First-principles data

Calculations on ordered Sn0.125Si0.875 (P3m1, No. 156) ((0001)-plane biaxial strain: -1%) with PET-MAD-S 1.6 (machine-learned potential) yield a mean atomic volume of 21.5 Å³ per atom.

Calculations on Mg10GeBi (C2, No. 5) with SevenNet-0 (machine-learned potential) yield a mean atomic volume of 22.9 Å³ per atom.

Calculations on Ti3SiO8 (C2/m, No. 12) with PBEsol yield a mean atomic volume of 9.7 Å³ per atom.

With SevenNet-0 (machine-learned potential), we obtain for InGa3O6 (Cm) (+3% biaxial strain in the (001) plane) a mean atomic volume of 12.4 Å³ per atom.

With PBE, we obtain for TaFeB3 (Cmcm, No. 63) a mean atomic volume of 8.8 Å³ per atom.

Calculations on CdZn5O6 (Cm, No. 8) with PBEsol yield a mean atomic volume of 12.5 Å³ per atom.

Calculations on Mg2Fe21Ge6 (Fm-3m, No. 225) with PBE yield a mean atomic volume of 13.7 Å³ per atom.

With PET-OMAD-S (machine-learned potential), we obtain for high-temperature clinoenstatite (MgSiO3) (C2/c, No. 15) (+1% axial strain in the [010] direction) a mean atomic volume of 10.9 Å³ per atom. As measured, unstrained MgSiO3 (Pbca) has a volume of 10.40 Å³/atom (diffraction).